DFT results

| formula | symmetry | case | functional | remark | result | experimental value |
|---|---|---|---|---|---|---|
| hexagonal WSi2 | P6222 | - | PBEsol | - | volume 13.3 Å³/atom | WSi2 (I4/mmm): volume = 13.48 Å³/atom (diffraction) |
| Cd₃HgS₃Se | Pm | uniaxial strain ∥ [001]: +1.5% | PBE | - | theoretical band gap 0.40 eV | - |
| Sn₂CGe | Pm | at a pressure of 6 GPa | PBEsol | doubtful | density of states within about 0.2 eV of the Fermi level 0.377 states/eV per atom | - |
| Li₂NiZrO₄ | C2/m | uniaxial strain ∥ [010]: -0.8% | PW91 | - | magnetic moment 0.25 μB/atom | - |
| Ti2CN | P3m1 | -2.4% uniaxial strain along [0001] | GFN1-xTB (tight binding) | - | energy relative to the unstrained cell 5.387 meV/atom; uniaxial stress, positive in tension -7.904 GPa | - |
| Sn₃Ge₅ | P3m1 | - | MACE-MPA-0 (machine-learned potential) | - | volume 27.7 Å³/atom | - |
| LiCrS₂ | C2/m | (001)-plane biaxial strain: +0.8% | PBEsol | - | longest distance from S to its first shell of neighbours 2.576 Å; strain normal to the (001) plane -0.484 % | - |
| Hf₆ZrC₄N₃ | R3m | - | PET-OMat-S (machine-learned potential) | - | elastic constant C44 172.6 GPa; Poisson's ratio (Hill average) 0.223; longitudinal speed of sound in a polycrystal 6.115 km/s; transverse speed of sound in a polycrystal 3.653 km/s; elastic Debye temperature 522.2 K | - |
| InGaN2 | P3m1 | - | PBE | - | elastic Debye temperature 456.2 K | - |
| InGa | R3̄m | - | PBE | - | formation energy 0.04 eV/atom | - |
| Hf₄ZrN₅ | I4/mmm | (001)-plane biaxial strain: +2% | LDA | - | density of states within about 0.2 eV of the Fermi level 0.311 states/eV per atom; energy relative to the unstrained cell 18.03 meV/atom; mean in-plane stress, positive in tension 12.85 GPa | - |
| Ru3Ir5 | Amm2 | +1.2% biaxial strain in the (001) plane | PET-OMat-S (machine-learned potential) | - | volume 14.5 Å³/atom | - |
| Ga₄AlSb₅ | I4̄ | - | r2SCAN+D3(BJ) | - | theoretical band gap 0.77 eV | Al0.2Ga0.8Sb (alloy, F-43m): band gap = 0.94 eV (300 K, cast ingot, p-type 8.6e17 to 2.8e18 cm-3, optical) |
| TiWCo6 | P4/mmm | - | PBE | - | formation energy -0.19 eV/atom | - |
| PdAg₃Cu₂Sn₂ | Pm | (100)-plane biaxial strain: -0.5% | PBEsol | - | lattice constant a 4.936 Å; lattice constant b 4.523 Å; lattice constant c 5.833 Å; density 10.13 g/cm³; mean distance to the nearest neighbour 2.748 Å; shortest distance from Pd to its first shell of neighbours 2.708 Å | - |
| SnPbGe2 | R3m | +1% uniaxial strain along [0001], other dimensions held | PBEsol | - | density of states within about 0.2 eV of the Fermi level 0.140 states/eV per atom | - |
| ZrMo2ReS8 | P3m1 | +1.2% biaxial strain in the (0001) plane | PBE+D3(BJ) | - | strain normal to the (0001) plane -0.295 % | - |
| rock salt TiN | Fm3̄m | uniaxial strain ∥ [111]: +0.5% | MEAM (force field) | - | lowest optical phonon at the zone centre (negative if imaginary) 469.5 cm⁻¹ | - |
| La9Mn8Fe2As10 | Immm | - | PBE | - | volume 20.5 Å³/atom | - |
| ZrSeTe | P63mc | - | rVV10 | doubtful | density of states within about 0.2 eV of the Fermi level 0.166 states/eV per atom | - |
| Ga3AlP3As | Cm | -3% uniaxial strain along [010] | HSE06@PBE | - | theoretical band gap 1.77 eV | - |
| WMoAl10 | P312 | - | MACE-MPA-0 (machine-learned potential) | - | bulk modulus 146 GPa | - |
| CdZnO2 | P3m1 | - | PBEsol | doubtful | shear modulus (Hill average) 22.99 GPa; Young's modulus (Hill average) 64.74 GPa; elastic constant C11 142.2 GPa; elastic constant C12 93.33 GPa; elastic constant C13 100.2 GPa; elastic constant C33 198.6 GPa | - |
| Ba2CaWS6 | I4/m | -1% biaxial strain in the (001) plane | HSE06@PBE | - | theoretical band gap 1.17 eV | - |
| Sc₄InGaN₆ | Pm | - | PBEsol | - | density 5.579 g/cm³; mean distance to the nearest neighbour 2.197 Å; lattice constant a 5.451 Å; lattice constant b 3.168 Å; lattice constant c 7.731 Å; β of the conventional cell 90.96 ° | - |
| CuInTe₂ | R3̄m | - | PBEsol | - | density of states within about 0.2 eV of the Fermi level 0.594 states/eV per atom; mean Fermi velocity 6.651 10⁵ m/s | - |
| L10 NiFe | P4/mmm | uniaxial strain ∥ [100]: +1.5% | LDA | - | volume 10.4 Å³/atom | unstrained NiFe (P4/mmm): volume = 11.49 Å³/atom (diffraction) |
| ZrSiO4 | I41/amd | -4.5% uniaxial strain along [110] | rigid-ion Morse (force field) | - | volume 10.8 Å³/atom | unstrained ZrSiO4 (I41/amd): volume = 10.91 Å³/atom (diffraction) |
| YGa₂AlN₄ | Pm | uniaxial strain ∥ [100]: -1.6% | PBEsol | - | longest distance from N to its first shell of neighbours 2.284 Å; mean transverse strain 0.483 % | - |
| Hf2Ti2VN5 | I4/mmm | - | MACE-MPA-0 (machine-learned potential) | - | formation energy -1.64 eV/atom | - |
| InTe | - | sheet | PET-OMat-S (machine-learned potential) | - | lowest optical phonon at the zone centre (negative if imaginary) 30.46 cm⁻¹ | - |
| W₃MoSe₆Te₂ | Pm | - | HSE06@PBE | - | theoretical smallest direct gap 1.406 eV | - |